Simulation summary

Crystal; Space group; System; Functional; Average volume per atom [Å³ per atom]; expt.
VNbC2; P-6m2; -; MS2; 10; -
Pr2TiAlO6; R-3; -; SevenNet-l3i5 (machine-learned potential); 12; -
YInAlGaO6; R3; biaxially strained by +0.5% in the (0001) plane; r²SCAN; 11; -
silver indium sulfide; R-3m; -; PBEsol; 19; volume 19.76 Å³/atom (diffraction)
tetragonal dimolybdenum boride; -; biaxially strained by +2% in the (001) plane; r²SCAN; 12; unstrained Mo2B (I4/mcm): volume 12.15 Å³/atom (diffraction)
YTiSO6; P312; -; PBE; 11; -
ZnSnCSe; I2_12_12_1; -0.75% axial strain in the [010] direction; PBE+D3; 20; -
AgIn2; I4/mmm; Fmmm input geometry; PBE; 23; AgIn2 (I4/mcm): volume 22.17 Å³/atom (diffraction)
Ca3CTe; Pm-3m; -0.75% axial strain in the [001] direction; TPSS; 25; -
RuNiGeSi; Pm; -; PBE; 14; -
Tl2OsCl3Br3; Fmm2; +2.4% biaxial strain in the (001) plane; PBEsol; 27; -
FePd2Pt; Pmmm; +0.8% axial strain in the [010] direction; EAM (force field); 14; -
magnesium silicon arsenide; R-3m; -; PET-MAD-S 1.6 (machine-learned potential); 19; -
barium aluminum tantalate; P4/mmm; biaxially strained by +2% in the (100) plane; LDA; 13; -
ordered PbS0.5Se0.25Te0.25; Pm; -; rev-vdW-DF2; 30; -
GaPb3; P6_3/mmc; -; SCAN; 28; -